MnHfO3 [No. 161] by DFT (LDA) (remark: not the ground state; doubtful) → harmonic average of the effective mass of holes over crystal directions 3.464 mₑ
TiO2 [No. 62], +1.5% shear strain between [100] and [010] by DFT-PBE → harmonic average of the effective mass of holes over crystal directions 2.789 mₑ, strain energy 0.252 meV/atom, shear stress 0.317 GPa; vs observed: unstrained TiO2 (anatase, I41/amd): hole mass 0.8 m_e
PbGe4Se3Te2 [No. 160], +2.4% biaxial strain in the (0001) plane by DFT-PBEsol → harmonic average of the effective mass of holes over crystal directions 0.126 mₑ, strain energy 7.865 meV/atom, average in-plane stress (tensile positive) 2.123 GPa
BaMnAsCl [No. 8] by vdW-DF-C09 → harmonic average of the effective mass of holes over crystal directions 1.137 mₑ, largest single-site spin moment (m_max) 4.119 μB
GeS, sheet, +1.6% uniaxial strain in its plane, at right angles to a shortest lattice vector by WC → harmonic average of the effective mass of holes over crystal directions 0.206 mₑ
Mo4SSe7 [No. 6], +1.2% uniaxial strain along [100] by PBE+D3(BJ) → harmonic average of the effective mass of holes over crystal directions 0.872 mₑ, strain energy 1.398 meV/atom, uniaxial tensile stress (negative in compression) 2.072 GPa
MgHgS2 [No. 160] by GLLB-SC → harmonic average of the effective mass of holes over crystal directions 0.396 mₑ
Cs2CdPbBr6 [No. 225], +2% biaxial strain in the (001) plane by DFT-PBEsol → harmonic average of the effective mass of holes over crystal directions 0.483 mₑ, strain energy 4.538 meV/atom, average in-plane stress (tensile positive) 0.976 GPa
Ge2STe [No. 8], -1% biaxial strain in the (001) plane by DFT-PBE (remark: doubtful) → harmonic average of the effective mass of holes over crystal directions 0.209 mₑ
GeBi2Sb2I2 [No. 166] by r2SCAN+rVV10 (remark: doubtful: the gap is so narrow that the bands may be inverted) → harmonic average of the effective mass of holes over crystal directions 0.037 mₑ
SnGeO2, 2D slab by DFT-PBE (remark: doubtful) → harmonic average of the effective mass of holes over crystal directions 2.392 mₑ
cubic CsPbBr3 [No. 221] by DFT-PBE → harmonic average of the effective mass of holes over crystal directions 0.182 mₑ; vs observed: CsPbBr3 (Pnma): hole mass 0.24 m_e (single crystal, angle-resolved photoelectron spectroscopy)
Ba2AlNbO6 [No. 225] by PBE+D3(BJ) (remark: doubtful) → harmonic average of the effective mass of holes over crystal directions 1.214 mₑ
CsRbPtI6 [No. 216], -1.6% biaxial strain in the (111) plane by AM05 (remark: doubtful) → harmonic average of the effective mass of holes over crystal directions 0.851 mₑ
Y2Pd2SiTe [R3m] by LAK → harmonic average of the effective mass of holes over crystal directions 0.209 mₑ
Cd2TiSnO6 [No. 146], -1% biaxial strain in the (0001) plane by LAK → harmonic average of the effective mass of holes over crystal directions 1.304 mₑ
BaPbZr2O6 [No. 121] by DFT-PBEsol → harmonic average of the effective mass of holes over crystal directions 1.153 mₑ
MgPb4Se3Te2 [No. 8], +0.75% shear strain between [100] and [010] by DFT (LDA) → harmonic average of the effective mass of holes over crystal directions 0.197 mₑ
Ga2Al3Sb5 [I-4m2], at 6 GPa by DFT-PBE → harmonic average of the effective mass of holes over crystal directions 0.165 mₑ
Pb2AsTaO6 [No. 38] by DFT-PBEsol → harmonic average of the effective mass of holes over crystal directions 0.343 mₑ
Ge2Si3 [No. 12], +2.4% biaxial strain in the (001) plane by GFN1-xTB (tight binding) (remark: doubtful: the gap is so narrow that the bands may be inverted) → harmonic average of the effective mass of holes over crystal directions 0.257 mₑ
MgZnO2 [No. 12], on the lattice of MgMnO2 by r2SCAN+rVV10 → harmonic average of the effective mass of holes over crystal directions 1.176 mₑ
Sc3Y2AlN6 [No. 156] by AM05 → harmonic average of the effective mass of holes over crystal directions 0.480 mₑ
WMoO4 [No. 187] by DFT-PBE → harmonic average of the effective mass of holes over crystal directions 0.505 mₑ
Sr2HfTiO6 [No. 38], +3% shear strain between [001] and [100] by mBJ (remark: doubtful) → harmonic average of the effective mass of holes over crystal directions 1.605 mₑ
Be4Te3Se [No. 215] by DFT-PBEsol → harmonic average of the effective mass of holes over crystal directions 0.287 mₑ
WS2 [No. 194], -2.4% uniaxial strain along [11-20] by GFN1-xTB (tight binding) → harmonic average of the effective mass of holes over crystal directions 0.679 mₑ, strain energy 6.498 meV/atom, uniaxial tensile stress (negative in compression) -5.234 GPa; vs observed: WS2 (single layer, P63/mmc): hole mass 0.4 m_e (monolayer, film, 110 K, ARPES)
Li4ZrTiSi2O10 [No. 99], -1.2% biaxial strain in the (001) plane by PW91+U → harmonic average of the effective mass of holes over crystal directions 1.590 mₑ
InSb3Se6 [No. 160] by vdW-DF-C09 (remark: doubtful: the gap is so narrow that the bands may be inverted) → harmonic average of the effective mass of holes over crystal directions 0.167 mₑ
HgMg5Te6 [No. 8] by DFT-PBEsol → harmonic average of the effective mass of holes over crystal directions 0.333 mₑ
AlIn2Ga3N6 [Cm], +0.5% uniaxial strain along [100] by DFT (LDA) → harmonic average of the effective mass of holes over crystal directions 0.384 mₑ, strain energy 0.227 meV/atom, uniaxial tensile stress (negative in compression) 1.181 GPa
Cd4SeTe3 [No. 156] by r2SCAN+rVV10 → harmonic average of the effective mass of holes over crystal directions 0.229 mₑ